{"formula": "zinc-blende CuCl", "sg": "F-43m", "xc": "rSCAN", "polycrystalline Poisson's ratio ν (Hill average)": 0.429, "polycrystalline longitudinal sound velocity [km/s]": 4.038, "aggregate shear-wave velocity VS [km/s]": 1.423, "elastic-constant Debye temperature TD [K]": 179.7, "experimental value": "Poisson's ratio = 0.396 (zincblende, Hill average from single-crystal stiffnesses, ultrasonic pulse), longitudinal speed of sound = 3.512 km/s (zincblende, Hill average from single-crystal stiffnesses, ultrasonic pulse), transverse speed of sound = 1.456 km/s (zincblende, Hill average from single-crystal stiffnesses, ultrasonic pulse), Debye temperature = 240 K (sphalerite, 300 K)"}
{"formula": "PdCo", "sg": "R-3m", "case": "(0001) plane strained biaxially by -2.25%", "xc": "DFT (r2SCAN)", "remark": "not the ground state", "electronic density of states near the Fermi level (within about 0.4 eV) [states/eV per atom]": 1.215, "maximum local spin moment [μB]": 2.056, "experimental value": "unstrained PdCo (phase not stated): ordered moment = 2 μB (for Co, neutron diffraction)"}
{"formula": "Sb₂Se₃", "case": "free-standing 2D crystal", "xc": "optB88-vdW", "mean 2D Young's modulus [N/m]": 65.25}
{"formula": "AgCu₂Sn", "sg": "Pm", "case": "ε = +3.6% along [001], all other strain components zero", "xc": "DFT (r2SCAN)", "remark": "doubtful", "strain-induced change in total energy [meV atom⁻¹]": 5.988}
{"formula": "Ge", "sg": "Cmcm", "xc": "CHGNet 0.3.0 (machine-learned potential)", "lowest optical phonon frequency at Γ (imaginary shown as negative) [cm^-1]": 17.50}
{"formula": "Na₂YS₂F", "sg": "Cmmm", "xc": "DFT (PBEsol)", "compression modulus [GPa]": 54}
{"formula": "monoclinic CoGe", "case": "(001) plane strained biaxially by +0.8%", "xc": "DFT (PBE)", "electronic density of states near the Fermi level (within about 0.2 eV) [states/eV per atom]": 0.548}
{"formula": "Nb₂W₂Mo", "sg": "C2/m", "case": "-3% equibiaxial strain in (001), other strain components zero", "xc": "rSCAN", "electronic density of states near the Fermi level (within about 0.2 eV) [states/eV per atom]": 0.473}
{"formula": "MnFePtNi", "sg": "P3m1", "xc": "DFT (PBEsol)", "remark": "doubtful", "V/N [A^3/atom]": 11.8}
{"formula": "GeSe", "case": "free-standing 2D crystal", "xc": "DFT (PBE)", "theoretical bandgap energy [eV]": 1.14}
{"formula": "CoNi₃Si₈", "sg": "C2/m", "case": "(100) plane strained biaxially by +2%", "xc": "DFT (PBEsol)", "electronic density of states near the Fermi level (within about 0.4 eV) [states/eV per atom]": 0.222, "strain-induced change in total energy [meV atom⁻¹]": 10.21, "average of the two in-plane principal stresses (tension taken as positive) [GPa]": 6.291}
{"formula": "PbZrO₃", "sg": "P4mm", "xc": "DFT (r2SCAN)", "theoretical bandgap energy [eV]": 2.59}
{"formula": "SrIr2", "sg": "Fd-3m", "case": "-2.4% uniaxial strain along [111]", "xc": "PET-OMat-S (machine-learned potential)", "V/N [A^3/atom]": 19.3}
{"formula": "B₂NP", "sg": "P-6m2", "xc": "rev-vdW-DF2", "compression modulus [GPa]": 93}
{"formula": "AcH₂", "sg": "Fm-3m", "xc": "DFT (PBEsol)", "lowest optical phonon frequency at Γ (imaginary shown as negative) [cm^-1]": 814.6}
{"formula": "Mo₄FeCoB₄", "sg": "P4/m", "case": "(110) plane strained biaxially by +1%", "xc": "r²SCAN+rVV10", "electronic density of states near the Fermi level (within about 0.2 eV) [states/eV per atom]": 0.515, "spin polarization near the Fermi level [%]": -7.24, "maximum local spin moment [μB]": 2.338}
{"formula": "PtAu", "sg": "Pm-3m", "xc": "RPBE", "ΔEf [eV atom⁻¹]": 0.11}
{"formula": "GaSe", "sg": "P-6m2", "xc": "r²SCAN+D3(BJ)", "theoretical bandgap energy [eV]": 1.46, "experimental value": "band gap = 1.94 eV (band-edge photoluminescence peak)"}
{"formula": "MgTiO₃", "sg": "P4mm", "xc": "DFT (PBEsol)", "lowest optical phonon frequency at Γ (imaginary shown as negative) [cm^-1]": 86.70}
{"formula": "BaCa₂Sn₃O₉", "sg": "P4/mmm", "xc": "DFT (PBE)", "crystallographic density Dx [g/cc]": 5.785, "mean NN distance [angstrom]": 2.205, "a [angstrom]": 4.096, "unit-cell parameter c [angstrom]": 12.28, "avg. NN distance at the Ca site (12 neighbors) [angstrom]": 2.869}
{"formula": "NbVNi6", "sg": "C2/m", "xc": "DFT (PBEsol)", "theoretical bandgap energy [eV]": 0.00}
{"formula": "Hf₃Si₃N₈", "sg": "P-6", "xc": "DFT (PBE)", "CBM effective mass [mₑ]": 0.44}
{"formula": "ordered In₀.₂Ga₀.₈Sb", "sg": "R3m", "xc": "DFT (PBE)", "V/N [A^3/atom]": 31.7}
{"formula": "NbWS₃Se", "sg": "P3m1", "xc": "r²SCAN+rVV10", "ΔEf [eV atom⁻¹]": -1.00}
{"formula": "Bi₂Al₂As₃Br₃", "case": "free-standing 2D crystal", "xc": "HSE06@PBE", "remark": "doubtful", "ionization potential (IP) [eV]": 5.50}
{"formula": "cubic BaF2", "sg": "Fm-3m", "xc": "WC", "theoretical minimum direct band gap [eV]": 6.789, "experimental value": "smallest direct gap = 11.0 eV (far-UV reflectance)"}
{"formula": "Pd₂HgNiO₄", "sg": "C2/m", "xc": "MACE-MPA-0 (machine-learned potential)", "lowest optical phonon frequency at Γ (imaginary shown as negative) [cm^-1]": 72.06}
{"formula": "CoAgAl2", "sg": "P4/mmm", "case": "-2.4% biaxial strain in the (001) plane", "xc": "DFT (PBE)", "theoretical bandgap energy [eV]": 0.00}
{"formula": "W3NbS8", "sg": "P-6m2", "case": "+1.5% biaxial strain in the (0001) plane", "xc": "GFN1-xTB (tight binding)", "electronic density of states near the Fermi level (within about 0.4 eV) [states/eV per atom]": 0.259, "strain-induced change in total energy [meV atom⁻¹]": 5.124, "average of the two in-plane principal stresses (tension taken as positive) [GPa]": 3.062}
{"formula": "gamma′-Fe₄C", "sg": "Pm-3m", "case": "ε = +3% along [111], all other strain components zero", "xc": "DFT (PBE)", "mean NN distance [angstrom]": 2.062, "shortest C–X distance (X in the first shell) [angstrom]": 1.910, "d_max from C to its first coordination shell [angstrom]": 1.910}
{"formula": "In₄GaAsSb₄", "sg": "R-3m", "xc": "PET-OMat-S (machine-learned potential)", "VRH shear modulus G [GPa]": 14.28, "Young's modulus (Voigt–Reuss–Hill average) [GPa]": 39.00, "elastic stiffness constant C11 [GPa]": 68.26, "elastic stiffness constant C12 [GPa]": 29.85, "elastic stiffness constant C13 [GPa]": 43.64, "elastic stiffness constant C33 [GPa]": 66.67}
{"formula": "Rh₃Si₂", "sg": "P-3m1", "case": "(0001) plane strained biaxially by +1%", "xc": "DFT (PBEsol)", "electronic density of states near the Fermi level (within about 0.2 eV) [states/eV per atom]": 0.236, "strain-induced change in total energy [meV atom⁻¹]": 2.873, "average of the two in-plane principal stresses (tension taken as positive) [GPa]": 3.391}